{"formula": "rhombohedral YAuSe₂", "sg": "R-3m", "xc": "mBJ", "hole eff. mass (directional harmonic avg.) [m_0]": 0.501}
{"formula": "trigonal InGa₃P₂As₂", "sg": "P3m1", "case": "at 4 GPa", "xc": "HSE", "volume per atom [A^3/atom]": 22}
{"formula": "Sc2ZrMg", "sg": "Pmm2", "xc": "PET-OMat-S (machine-learned potential)", "min. optical phonon freq. at Γ (imag. as negative) [1/cm]": 79.91}
{"formula": "cubic Y₂PtCd", "sg": "Fm-3m", "xc": "GGA-PBEsol", "compression modulus [GPa]": 92}
{"formula": "monoclinic Cd₂Zn₂STe₂Se", "sg": "Pm", "xc": "RS-DDH", "theoretical Eg [eV]": 1.1}
{"formula": "tetragonal LaHf₂In₃", "sg": "P4/mmm", "xc": "PET-OMat-S (machine-learned potential)", "remark": "without LO-TO splitting", "ω_max(Γ) [1/cm]": 151}
{"formula": "Ti4IrRh3Sb4", "sg": "P-43m", "xc": "r²SCAN", "formation energy from the elements [eV atom⁻¹]": -1.0}
{"formula": "cubic WMn₂Ga", "sg": "Fm-3m", "xc": "r²SCAN", "volume per atom [A^3/atom]": 14}
{"formula": "K2MgGeSeS3", "sg": "Cm", "xc": "MS-B86bl", "hole eff. mass (directional harmonic avg.) [m_0]": 1.036, "ΔE_mix vs. I-42m K₂MgGeSe₄ and I-42m K₂MgGeS₄ [meV atom⁻¹]": 2.625}
{"formula": "orthorhombic La₂B₃C", "sg": "Imm2", "xc": "optB88-vdW", "density of states within about 0.2 eV of the Fermi energy [states/eV per atom]": 0.370}
{"formula": "orthorhombic HfWVN₃", "sg": "Imm2", "xc": "r²SCAN", "formation energy from the elements [eV atom⁻¹]": -1.0}
{"formula": "stannite-type Cu₂CdSnSe₄", "case": "+4.5% uniaxial strain along [001]", "xc": "SOGGA", "min. optical phonon freq. at Γ (imag. as negative) [1/cm]": 44.21}
{"formula": "trigonal InGaN₂", "sg": "P3m1", "xc": "GFN1-xTB (tight binding)", "volume per atom [A^3/atom]": 15}
{"formula": "orthorhombic CsRbLi₂Zn₂O₄", "sg": "C222", "xc": "r²SCAN", "static dielectric constant ε0": 13}
{"formula": "tetragonal RbNa₂BN₂", "sg": "I4/mmm", "case": "on the lattice of KNa2BN2", "xc": "DD-r²SCANH", "theoretical Eg [eV]": 4.9}
{"formula": "tetragonal Ru₂CoAl₃", "sg": "P4/mmm", "xc": "HISS", "theoretical Eg [eV]": 0.0}
{"formula": "hexagonal HfAlB₄", "sg": "P6/mmm", "case": "2 + 2 superlattice", "xc": "DFT-LDA", "theoretical Eg [eV]": 0.0}
{"formula": "WMoN", "sg": "P4/nmm", "xc": "r²SCAN", "min. optical phonon freq. at Γ (imag. as negative) [1/cm]": 107.4}
{"formula": "orthorhombic Ga₃AlPAs₃", "sg": "Pmm2", "xc": "revM06", "theoretical Eg^dir [eV]": 3.279}
{"formula": "CsCl-type RhIn", "sg": "Pm-3m", "case": "-1.6% biaxial strain in the (110) plane", "xc": "HISS", "volume per atom [A^3/atom]": 16, "experiment": "unstrained RhIn (Pm-3m): volume 16.32 Å³/atom (diffraction)"}
{"formula": "rhombohedral HfZr₂S₆", "sg": "R-3", "xc": "optB88-vdW", "min. optical phonon freq. at Γ (imag. as negative) [1/cm]": 55.98}
{"formula": "tetragonal MgLu₂SiO₆", "sg": "I4/m", "xc": "SevenNet-0 (machine-learned potential)", "remark": "without LO-TO splitting", "ω_max(Γ) [1/cm]": 826}
{"formula": "HfCuSi2", "sg": "P4/nmm", "case": "+1.2% biaxial strain in the (001) plane", "xc": "optB88-vdW", "density of states within about 0.2 eV of the Fermi energy [states/eV per atom]": 0.416}
{"formula": "Cd2SSe", "sg": "P-4m2", "case": "+1.5% biaxial strain in the (110) plane", "xc": "B3LYP", "theoretical Eg^dir [eV]": 1.808}